Task: estimate the PBEsol+DMFT result for ZnRh$_2$Ga (Fm$\bar{3}$m).
Answer: maximum PM-phase persistent d-shell moment 0.044 Bohr magnetons, maximum instantaneous local moment of a d shell 1.128 Bohr magnetons and mass enhancement m*/m 1.118

Experiment gives H4SnN2F2 (C2/m) a volume of 9.46 Å³/atom (293 K, diffraction).
Q: What does rVV10 give for H$_4$SnN$_2$F$_2$ (C2/m)?
A: The mean atomic volume is 9.6 Å³/atom.